With r2SCAN meta-GGA, we obtain for BaSrHfSnO6 (Pmmm) (-0.8% uniaxial strain along [010]) a volume of 13.9 Å³/atom. With GGA-PBEsol, we obtain for Co2Ni5 (Immm) (+2% uniaxial strain along [100]) a theoretical band gap of 0.00 eV. With r2SCAN meta-GGA, we obtain for CdMn3Se4 (P3m1, trigonal) a net magnetic moment of 1.88 μB/atom. With PBE+D3(BJ), we obtain for NbSnS3Se (P3m1, trigonal) a formation energy of -0.73 eV/atom. Calculations on InAlS3 (Cm, monoclinic) (-1% uniaxial strain along [010]) with GW (G₀W₀@PBE) yield a theoretical smallest direct gap of 2.759 eV. With r2SCAN meta-GGA, we obtain for ScAlN2 (P4/mmm) a theoretical smallest direct gap of 1.163 eV. Calculations on AgNi (P4/mmm) with LDA (VWN) yield a density of states within about 0.2 eV of the Fermi level of 1.491 states/eV per atom, a mean Fermi velocity of 2.506 10⁵ m/s, a spin polarisation near the Fermi level of -49.32 % and a largest spin moment on one atom of 0.259 μB. Calculations on CdHg3Zn2Se6 (P3m1, trigonal) with Stillinger-Weber (force field) yield a lowest optical phonon at the zone centre (negative if imaginary) of 22.85 cm⁻¹. Calculations on Al2NP (P-6m2, hexagonal) with rev-vdW-DF2 (remark: doubtful: the cell is unstable against strain in DFT) yield an elastic constant C11 of 177.2 GPa, an elastic constant C12 of 202.7 GPa, an elastic constant C13 of 29.57 GPa, an elastic constant C33 of 44.76 GPa and an elastic constant C44 of 12.41 GPa. Calculations on magnesium tantalate (Cmmm, orthorhombic) with GGA-PBEsol (remark: doubtful) yield a hole mass (harmonic mean over directions) of 0.893 m_e. With GGA-PBE, we obtain for LaMnP (P63/mmc, hexagonal) a net magnetic moment of 0.99 μB/atom. With HSE06 hybrid DFT, we obtain for emplectite (CuBiS2) a theoretical band gap of 1.29 eV. Experiment gives it a band gap of 1.65 eV (approximate value). Calculations on K2SrNiN6O12 (Fm-3) (at 3 GPa) with GGA-PBEsol yield a largest spin moment on one atom of 1.357 μB. With r2SCAN meta-GGA, we obtain for Pb2HfZrO6 (P4/mmm) a volume of 14.3 Å³/atom. Calculations on Ti2CN (R-3m, rhombohedral) (-0.8% uniaxial strain along [0001]) with GGA-PBEsol yield a theoretical band gap of 0.00 eV. Calculations on Ba2CuSe3 (P-6) with r2SCAN meta-GGA yield a formation energy of -1.23 eV/atom. Calculations on thorium oxyselenide (P4/nmm, tetragonal) (on the lattice of ThOTe) with GGA-PBEsol (remark: doubtful) yield a static dielectric constant of 40.1. Calculations on Cu2Sb-type dimanganese antimonide with GGA-PBEsol (remark: not the ground state) yield a volume of 15.5 Å³/atom. In experiments on Mn2Sb (P4/nmm), the volume is 18.17 Å³/atom (diffraction). With GGA-PBE, we obtain for SnSe (Fm-3m) (on the lattice of CdSe) a theoretical band gap of 0.00 eV. Measurements on unstrained SnSe (orthorhombic GeS type, Pnma) find a band gap of 0.9 eV. Calculations on Cu2OSe (P-6m2, hexagonal) (at 6 GPa) with PBE+D3(BJ) yield a density of states within about 0.4 eV of the Fermi level of 0.493 states/eV per atom, a spin polarisation near the Fermi level of -14.43 % and a largest spin moment on one atom of 0.161 μB. Calculations on Ni2GaAl (P4/mmm) with GGA-PBE yield a formation energy of -0.51 eV/atom. Calculations on Sb2AlP2As (I-4m2, tetragonal) with GGA-PBE yield a volume of 27.3 Å³/atom. With PET-OMat-S (machine-learned potential), we obtain for KGdIr2S6 (P4/mmm, tetragonal) (remark: without LO-TO splitting) a highest zone-center phonon frequency of 509 cm-1. With PBE0@PBE, we obtain for a 2D sheet of Bi4SSe3Te2 an electron affinity of 4.48 eV. With r2SCAN meta-GGA, we obtain for defect chalcopyrite cadmium gallium selenide (I-4, tetragonal) (-3% biaxial strain in the (001) plane, other dimensions held) a hole mass (harmonic mean over directions) of 0.321 m_e, an energy relative to the unstrained cell of 13.61 meV/atom and a mean in-plane stress, positive in tension of -2.805 GPa. Calculations on W3AlC2 (P63/mmc, hexagonal) with PET-MAD-S 1.6 (machine-learned potential) yield an elastic constant C44 of 137.9 GPa, a Poisson's ratio (Hill average) of 0.286, a longitudinal speed of sound in a polycrystal of 5.488 km/s, a transverse speed of sound in a polycrystal of 3.003 km/s and an elastic Debye temperature of 431.2 K. Calculations on In2GaP3 (P3m1, trigonal) with GGA-PBEsol yield a lattice constant a of 4.053 Å, a lattice constant c of 9.958 Å, a density of 4.599 g/cm³ and a mean distance to the nearest neighbour of 2.447 Å. Calculations on manganese niobate (P42/mnm, tetragonal) with GGA-PBEsol (remark: doubtful) yield a hole mass (harmonic mean over directions) of 1.092 m_e. Calculations on wurtzite CdS (P63mc) (+2.4% biaxial strain in the (11-20) plane) with GGA-PBEsol yield a theoretical smallest direct gap of 0.886 eV. In experiments on unstrained CdS (P63mc), the band gap is 2.42 eV. Calculations on Sc2In2BN5 (Cm, monoclinic) with MS2 (remark: doubtful) yield a hole mass (harmonic mean over directions) of 0.758 m_e. With GGA-PBE, we obtain for MgB2SnO6 (R-3) a mean electron effective mass of 0.68 m_e. With GGA-PBE, we obtain for La2Ag4MgIn (P4/mmm, tetragonal) a volume of 24.0 Å³/atom.